DFT results

With DFT (PBEsol), we obtain for tetragonal Zr2Pd2AlSb [I-42d, No. 122] (remark: doubtful) an average high-frequency dielectric constant of 21.28 and a long-wavelength refractive index n_∞ averaged over polarisation directions of 4.613.
With PET-MAD-S 1.6 (machine-learned potential), we obtain for monoclinic CaPtAs2O8 [C2/m, No. 12] ((001) in-plane biaxial strain of -1%) a strain energy of 0.963 meV atom⁻¹ and a mean in-plane stress (negative in compression) of -1.185 GPa.
Calculations on monoclinic ordered Na0.4K0.6Br [C2/m, No. 12] (with the lattice vectors of Na2Tl3Br5) with HSE06 hybrid DFT yield a calculated band-gap energy of 5.32 eV.
Calculations on tetragonal Ca8AgPd3 [P422, No. 89] with r2SCAN+D3(BJ)-ATM yield a mean density of states in a window of roughly ±0.4 eV centred on E_F of 0.590 states/eV per atom.
Calculations on B-V2O5 [C2/c, No. 15] with r2SCAN meta-GGA yield a highest Γ-point phonon frequency of the simulation cell of 966.2 cm-1.
With r2SCAN meta-GGA, we obtain for CaLaCuGa [F-43m] a volume per atom of 24.5 Å^3/atom.
Calculations on orthorhombic Ba4P2O [Cmce, No. 64] with DFT-LDA yield a calculated minimum direct band gap of 0.882 eV.
Calculations on tetragonal Hf2Ge [I4/mcm, No. 140] (uniaxial [100] strain of +4.5%) with r2SCAN+SOC yield a strain energy of 26.00 meV atom⁻¹ and an applied uniaxial stress (σ > 0 for tension) of 9.453 GPa.
With r2SCAN meta-GGA, we obtain for rhombohedral Ti2NAs [R3m, No. 160] a volume per atom of 12.8 Å^3/atom.
Calculations on trigonal Mg2HgZn3S6 [P3m1, No. 156] with AM05 (remark: doubtful: it includes the strain energy of another functional's geometry) yield an E_form of -0.83 eV/atom.
With r2SCAN meta-GGA, we obtain for tetragonal CaRhSn3 [I4mm, No. 107] a mean density of states in a window of roughly ±0.2 eV centred on E_F of 0.381 states/eV per atom, a direction-averaged Drude plasma frequency of 3.978 eV, an unscreened plasma energy in the basal plane of 3.634 eV, a c-axis Drude plasma frequency of 4.591 eV, a (ρλ)_avg over directions of 21.24 10⁻¹⁶ Ω m² and a (ρλ)_ab of 25.34 10⁻¹⁶ Ω m².
With DFT (PBEsol), we obtain for cubic Ra2LaPO6 [Fm-3m, No. 225] a CBM effective mass of 1.48 m₀.
Calculations on rhombohedral Mg2In3GaO8 [R-3m, No. 166] with DFT (PBEsol) yield a reciprocal of the direction-averaged inverse hole effective mass of 1.326 m₀, a Hill-averaged shear modulus G_H of 62.73 GPa, an isotropic Young's modulus in the Voigt–Reuss–Hill (VRH) scheme of 164.7 GPa, an elastic stiffness constant C11 of 238.8 GPa and an elastic stiffness constant C12 of 106.8 GPa.
Calculations on hexagonal CaInAsO [P63mc, No. 186] with r2SCAN+D3(BJ)-ATM yield a lowest zone-center optical phonon frequency (negative if imaginary) of 51.30 cm-1, an average high-frequency dielectric constant of 7.018 and a long-wavelength refractive index n_∞ averaged over polarisation directions of 2.649.
Calculations on monoclinic Ni4Au [C2/m, No. 12] with EAM (force field) yield a lowest zone-center optical phonon frequency (negative if imaginary) of 47.29 cm-1.
With PBEsol+SOC, we obtain for hexagonal TaTiCN [P-6m2, No. 187] a net magnetization of 0.05 Bohr magnetons per atom.
Calculations on orthorhombic AuAg2 [Immm, No. 71] with PET-OMAD-S (machine-learned potential) yield a B_0 of 128 GPa.
In the lab, unstrained SnTe (Fm-3m) shows a volume of 31.55 Å³/atom (diffraction). Calculations on rock-salt SnTe [Fm-3m] (-1.5% uniaxial strain along [001]) with DFT (PBEsol) yield a volume per atom of 30.6 Å^3/atom.
Calculations on trigonal BaLaZn2Si2 [P-3m1, No. 164] ((0001) in-plane biaxial strain of +1%) with r2SCAN meta-GGA yield a lowest zone-center optical phonon frequency (negative if imaginary) of 72.75 cm-1.
With DFT (PBEsol), we obtain for tetragonal YPd2Ag4 [I4/mmm, No. 139] a lowest zone-center optical phonon frequency (negative if imaginary) of 63.92 cm-1.
With r2SCAN+SOC, we obtain for trigonal BeHg5Se4Te2 [P3m1, No. 156] a volume per atom of 29.2 Å^3/atom.
With rigid-ion Morse (force field), we obtain for MgZnO2 [Cmmm] (+1% biaxial strain in the (001) plane) a strain energy of 0.755 meV atom⁻¹ and a mean in-plane stress (negative in compression) of 1.019 GPa.
With r2SCAN+SOC, we obtain for hexagonal Hf2SiO [P63/mmc, No. 194] ((0001) in-plane biaxial strain of +1.5%) a volume per atom of 14.7 Å^3/atom.
Calculations on monoclinic Ba3SrGe2S8 [Pm, No. 6] with PET-OMat-S (machine-learned potential) yield an E_form of -1.46 eV/atom.